Simulation summary

crystal; symmetry; case; functional; remark; result; experiment
ZrHf2Si2N5; I4/mmm, No. 139; -; PET-OMat-S (machine-learned potential); -; E_form -0.91 eV atom⁻¹; -
wurtzite AlAs; -; -3.6% uniaxial deformation along [11-20]; RPBE; -; volume 23.5 Å³ per atom; unstrained AlAs (F-43m): volume 22.67 Å³/atom (diffraction)
GaAl3N4; P-43m; -; r²SCAN; -; harmonic mean of the directional hole effective masses 0.643 m0; -
TiZrBa2O6; P4mm, No. 99; -; GW (G0W0@PBEsol); -; computed minimum direct band gap 4.075 eV; -
AlScO3; R3c, No. 161; -; MACE-MPA-0+D3(BJ) (machine-learned potential); -; B0 183 GPa; AlScO3 (Pnma): bulk modulus 218 GPa (isothermal equation of state from diffraction to 5.2 GPa)
GaAlAs2; P3m1, No. 156; -; GGA-PBEsol; without LO-TO splitting; top zone-centre optical mode 354 cm⁻¹; -
SnO2; C2, No. 5; +2% biaxial strain parallel to (001); GGA-PBEsol; -; me* 0.55 m0; unstrained SnO2 (P42/mnm): electron mass 0.3 m_e (density-of-states)
NiCo2Fe; P4mm, No. 99; -; GGA-PBE; -; net spin moment 1.63 μB/atom; -
AlB2P3; P3m1, No. 156; -; GGA-PBE; -; volume 14.5 Å³ per atom; -
Si3As4; P31c, No. 159; -; GGA-PBEsol; -; volume 22.7 Å³ per atom; -
tetrataenite (FeNi); -; -; EAM (force field); -; volume 11.3 Å³ per atom; volume 11.49 Å³/atom (diffraction)
AlPtEuGe2; Imm2, No. 44; -; GGA-PBEsol; -; "volumetric mass density 8.905 g cm⁻³; ⟨dNN⟩ 2.586 angstrom; cell parameter a 4.237 angstrom; length of lattice vector b 4.385 angstrom; c-axis lattice parameter 10.42 angstrom; average distance from the Ge site to its first coordination shell 2.608 angstrom"; -
AlGaMgSe4; I-4, No. 82; -; SevenNet-0 (machine-learned potential); -; volume 26.1 Å³ per atom; -
In2Ga2AsSb3; R3m; -; MACE-MPA-0 (machine-learned potential); without LO-TO splitting; top zone-centre optical mode 215 cm⁻¹; -
ZrNbPb2O6; Fm-3m, No. 225; +1% uniaxial deformation along [110]; PET-OMAD-S (machine-learned potential); -; volume 13.7 Å³ per atom; -
HfZr3O8; Amm2; -; rSCAN; -; me* 0.88 m0; -
Sn2Ge2SSe3; Pm; +2.4% uniaxial strain along [100]; rev-vdW-DF2; -; "strain energy Es 0.805 meV atom⁻¹; uniaxial stress σ (positive in tension) 0.469 GPa"; -
Mn2Ga2Ca4O11; P4/mmm, No. 123; -; GGA-PBE; not the ground state; volume 11.5 Å³ per atom; -
alpha-Si3N4; P31c; +0.5% biaxial strain in the (0001) plane; GGA-PBE; -; me* 0.72 m0; Si3N4 (amorphous): electron mass 0.5 m_e (film, approximate value)
Cr4MgCoO8; F-43m, No. 216; -; WC; not the ground state; net spin moment 0.83 μB/atom; -
CaFCl; P4/nmm; -; GGA-PBE; -; volume 17.7 Å³ per atom; volume 17.23 Å³/atom (diffraction)
chalcopyrite GaCuSe2; -; +1.5% biaxial strain parallel to (001); r2SCAN+D4; without LO-TO splitting; top zone-centre optical mode 243 cm⁻¹; unstrained GaCuSe2 (I-42d): highest zone-centre phonon 257 cm⁻¹ (polarised infrared reflectivity)
AlInYN3; P-3m1, No. 164; P-3m1 ordering, 33% unlike pairs; GGA-PBEsol; doubtful: it includes the strain energy of another functional's geometry; configurational energy (P3m1 ordering taken as zero) 2.537 meV atom⁻¹; -
MoS3; -; 2D sheet, uniaxially strained by -0.75% along a shortest lattice vector; GGA-PBE; doubtful: the cells may differ in a second way, such as a distortion that only some of them made, so their differences needn't come from the stated change; electron affinity 5.38 eV; -